First-principles data

Fe₃Ta₃O (space group #227) by r²SCAN -> formation energy -0.60 eV per atom
CaKSiH₃Br₂ (space group #33) by HSE -> formation energy -0.94 eV per atom
Nb₄Sr₃O₉ (space group #12) by GGA-PBEsol -> formation energy -2.72 eV per atom
FeMg₄S₅ (space group #166) by r²SCAN -> formation energy -1.40 eV per atom
IrRu₂ (space group #63) by GGA-PBEsol -> formation energy 0.00 eV per atom
NiAu3O6 (space group P3121) by r2SCAN+U -> formation energy -0.38 eV per atom
V₂FeO₆ (space group #15) by r2SCANh -> formation energy -2.34 eV per atom [experiment: V2FeO6 (phase not stated): formation enthalpy -1899 kJ/mol (298 K)]
potassium hydride (space group #194) by r²SCAN -> formation energy -0.28 eV per atom [experiment: KH (Fm-3m): formation enthalpy -57.7 kJ/mol (powder, tabulated standard enthalpy of formation)]